{"formula": "Cd-Ag-In compound Cd₃Ag₃In₂", "sg": "No. 69", "xc": "SevenNet-0 (machine-learned potential)", "formation energy [eV/atom]": -0.02}
{"formula": "indium aluminum gallium phosphide (In₂AlGaP₄)", "sg": "No. 8", "case": "(010) surface plane, 8.1 Å film", "xc": "DFT (r2SCAN)", "electron affinity [eV]": 3.98}
{"formula": "ordered Sn₀.₇₅Ge₀.₂₅O₂", "sg": "No. 10", "xc": "DFT-PBEsol", "calculated widest gap near the Fermi level [eV]": 0.540, "calculated gap between filled and empty levels [eV]": 0.540}
{"formula": "BaHfCCl", "sg": "No. 160", "case": "Sr_Ba, 14.3% Sr", "xc": "rSCAN", "density of states within about 0.4 eV of the Fermi level [states/eV per atom]": 0.342}
{"formula": "rutile vanadium(IV) oxide", "xc": "CHGNet 0.3.0 (machine-learned potential)", "remark": "doubtful: it relaxed to a cell whose proportions differ from the given one's by over 8%", "volume [Å³/atom]": 10.3, "measured": "volume 9.77 Å³/atom (diffraction)"}
{"formula": "niobium molybdenum palladium silicide (NbMoPd₂Si₂)", "sg": "No. 31", "xc": "PET-OMat-S (machine-learned potential)", "lowest optical phonon at the zone centre (negative if imaginary) [cm⁻¹]": 104.9}
{"formula": "(110) metallic silver surface", "case": "4.2 Å film", "xc": "DFT (LDA)", "remark": "doubtful", "density of states within about 0.2 eV of the Fermi level [states/eV per atom]": 0.318}
{"formula": "cadmium indium aluminum oxide (CdInAlO₄)", "sg": "No. 160", "case": "neutral V_Cd, 28-atom cell, from the pure elements", "xc": "AM05", "remark": "doubtful: it includes the strain energy of another functional's geometry", "formation energy [eV]": 4.98}
{"formula": "InGaO3", "sg": "R-3", "xc": "SevenNet-0+D3(BJ) (machine-learned potential)", "bulk modulus [GPa]": 177}
{"formula": "tantalum niobium oxide (TaNbO₅)", "sg": "No. 11", "xc": "DFT-PBEsol", "formation energy [eV/atom]": -2.83}
{"formula": "Co-Al compound CoAl₆", "sg": "No. 12", "case": "(100) surface plane, 8.6 Å film", "xc": "DFT-PBE", "work function [eV]": 4.12}
{"formula": "(001) B1 yttrium monoantimonide surface", "case": "18.6 Å film", "xc": "revPBE", "density of states within about 0.2 eV of the Fermi level [states/eV per atom]": 0.116}